DFT results

| Formula | Symmetry | Case | expt. | Theory | Result |
|---|---|---|---|---|---|
| triclinic Tl4Nb2S11 | P-1 | - | - | HSE06 | formation energy from the elements -0.6 eV atom⁻¹ |
| β-gallium monosulfide | - | - | bulk modulus = 37 GPa | r2SCAN, Reuss's bound, as under hydrostatic pressure | B0 14 GPa |
| monoclinic Rb5Li6B11O22 | C2 | - | volume = 12.34 Å³/atom (153 K, diffraction) | RPBE | mean atomic volume 14 Å³ per atom |
| cubic strontium dichloride | - | - | bulk modulus = 32.83 GPa (fluorite, 300 K, isothermal, from single-crystal constants, pulse ultrasonic elastic constants) | RPBE | B0 28 GPa |
| orthorhombic caesium thiocyanate | Pnma | - | formation enthalpy = -50 kcal/mol (298 K, thiocyanate) | r2SCAN+D3 | formation energy from the elements -0.6 eV atom⁻¹ |
| ilmenite (iron titanium trioxide) | - | - | bulk modulus = 170 GPa (ilmenite, refined with K' = 8) | r2SCAN+U | B0 185 GPa |
| cubic sodium chlorate | - | - | shear modulus = 13.56 GPa (cubic, 298 K, Hill average of single-crystal constants, resonance), Poisson's ratio = 0.277 (cubic, 298 K, Hill average of single-crystal constants, resonance), C11 = 50.9 GPa (cubic, single crystal), C12 = 14.2 GPa (cubic, single crystal, 298 K) | r2SCAN+D4 | shear modulus (isotropic average) 16.4 GPa; aggregate Young's modulus 42.1 GPa; isotropic Poisson's ratio 0.284; elastic stiffness coefficient c11 62.3 GPa; elastic stiffness coefficient c12 17.6 GPa; elastic stiffness coefficient c13 17.6 GPa |
| α-molybdic oxide | - | - | MoO3 (orthorhombic alpha-MoO3, Pnma): smallest direct gap = 3.2 eV (nanostructure, diffuse reflectance spectroscopy) | PBEsol | theoretical lowest direct bandgap 2.59 eV |
| pyrite-type silicon diarsenide | Pa-3 | - | a = 6.023 Å (diffraction) | RPBE | a-axis length 6.145 angstrom |
| half-Heusler niobium iron antimonide | - | - | a = 5.949 Å (polycrystal, 95.1% dense, X-ray diffraction) | r2SCAN+D4 | a-axis length 5.911 angstrom |
| cubic ytterbium | Fm-3m | - | Yb (P63/mmc): volume = 41.63 Å³/atom (diffraction) | MS2 | mean atomic volume 32 Å³ per atom |
| α-BaZn2As2 | - | - | - | LAK | formation energy from the elements -0.8 eV atom⁻¹ |
| LiNO3 | R-3c | - | a = 4.68, c = 15.23 Å (G0_1 type) | rev-vdW-DF2 | a-axis length 4.704 angstrom; c 15.000 angstrom |
| half-Heusler HfCoSb | F-43m | - | - | HSE06+D3 | elastic stiffness coefficient c33 346 GPa; elastic stiffness coefficient c44 92.8 GPa; elastic stiffness coefficient c66 92.8 GPa |
| cubic TmZn | Pm-3m | - | volume = 21.70 Å³/atom (diffraction) | PBEsol, at 300 K with vibrations, on the crystal relaxed again in that | mean atomic volume 21 Å³ per atom |
| PbBi2S4 | Pnma | - | - | optB86b-vdW | shear modulus (isotropic average) 26.7 GPa; aggregate Young's modulus 68.7 GPa; isotropic Poisson's ratio 0.284; elastic stiffness coefficient c11 78.6 GPa; elastic stiffness coefficient c12 35.7 GPa; elastic stiffness coefficient c13 31.0 GPa |
| antifluorite Li2Se | Fm-3m | on the r2SCAN structure | formation enthalpy = -401.8 kJ/mol | RPA | formation energy from the elements -1.5 eV atom⁻¹ |
| Cu2ZnGeSe4 | I-4 | - | band gap = 1.38 eV (powder, diffuse reflectance) | HSEsol | theoretical lowest direct bandgap 1.17 eV |
| tetragonal europium(III) vanadate | I41/amd | - | - | PBEsol | magnetic moment per atom 1.0 μB per atom |
| green phase BaDy2CuO5 | - | - | volume = 13.81 Å³/atom (diffraction) | HSE06 | mean atomic volume 14 Å³ per atom |
| Heusler Ni2NbGa | Fm-3m | based on the r2SCAN crystal structure | - | RPA | cohesive energy E_coh 4.91 eV atom⁻¹ |
| orthorhombic Pb3(B3O7)(NO3) | Pnma | - | - | HSE06+D3 | formation energy from the elements -1.6 eV atom⁻¹ |
| kamiokite (Fe2Mo3O8) | - | - | a = 5.773, c = 10.054 Å (hexagonal kamiokite, paramagnetic, 300 K, powder X-ray diffraction refinement) | PBEsol | a-axis length 5.748 angstrom; c 9.786 angstrom |
| MgBr2 | P-3m1 | - | formation enthalpy = -524 kJ/mol, or -1.81 eV/atom (298 K) | r2SCAN+D3 | formation energy from the elements -1.7 eV atom⁻¹ |